Computed values

Compound  Symmetry  Case  Functional  Remark  Result  measured
CMo  P4/nmm  under 10 GPa  GGA-PBE  -  theoretical density 8.843 g cm⁻³; average nearest-neighbor distance ⟨dNN⟩ 2.155 angstrom; minimum distance from Mo to any other atom 2.155 angstrom  CMo (phase not stated) at ambient pressure: density = 8.5 g/cm³ (pycnometry)
MoSe₂  -  ultrathin sheet, uniaxial ε = +1% along the shortest lattice translation  SCAN  without LO-TO splitting  highest-frequency Γ mode without LO–TO splitting 353 cm-1  -
FePb₂Se₂Te  P3m1  -  HSE  -  highest spin moment of any atom 3.473 μ_B  -
Mo₄SSeTe₆  -  ultrathin sheet, -1.5% equibiaxial in-plane strain  r²SCAN  -  density of electronic states g(E) within roughly 0.2 eV on either side of the Fermi level 0.258 states/eV per atom  -
Cl₃Cs₂I₃Pb₂  P4̄m2  -  HSE06@PBE  -  calculated direct band gap 2.457 eV  -
Co₂FeSi  Fm3̄m  -  GGA-PBE  -  theoretical density 7.554 g cm⁻³; average nearest-neighbor distance ⟨dNN⟩ 2.433 angstrom; unit-cell edge length a 5.619 angstrom; mean Co-site bond distance (CN = 8) 2.433 angstrom  a = 5.64 Å (L2_1 Heusler, powder X-ray diffraction)
Ni₂O₅Sr₃  Immm  -  rigid-ion Morse (force field)  doubtful: it relaxed to a cell whose proportions differ from the given one's by over 8%  cell volume per atom 15 Å^3/atom  -
Ca₂O₆SnTi  Pmm2  -  rigid-ion Morse (force field)  doubtful  cell volume per atom 12 Å^3/atom  -
Sr2TiZrO6  P4/mmm  -  r²SCAN  -  electron effective mass m* 0.65 m₀  -
GeSeSn₂Te₂  P3̄m1  +2.4% [0001]/[11̄00] shear strain  GGA-PBE  -  calculated Eg 0.0 eV  -
FeSi-type RuSi  P2₁3  (110) in-plane biaxial strain of +1.5%  RPBE  -  energy relative to the unstrained structure 7.031 meV per atom; average in-plane stress (σxx + σyy)/2 (tensile > 0) 5.498 GPa  -
PbCdSSe  R3m  -  vdW-DF-C09  -  electron effective mass m* 0.21 m₀  -
HfO₄Zr  P4̄m2  (001) in-plane biaxial strain of +3.6%  MACE-MPA-0+D3(BJ) (machine-learned potential)  -  lowest q = 0 optical phonon frequency ν_opt (minus sign if imaginary) -82.26 cm-1  -
HfAuAl  F-43m  -  GGA-PBEsol  -  Poisson's ratio νH in the Hill approximation 0.300; polycrystalline longitudinal sound velocity 4.460 km s⁻¹; aggregate shear-wave velocity VS 2.385 km s⁻¹; Debye temperature derived from elastic moduli 292.3 K  -
GeSi3O8  C2  +1.6% biaxial strain in the (001) plane  LDA  -  electron effective mass m* 0.58 m₀  -
Ge₂SiSn  R3m  -  HSE  doubtful: it includes the strain energy of another functional's geometry  total energy minus that of the P3m1 configuration in which 17% of pairs are unlike 1.389 meV per atom  -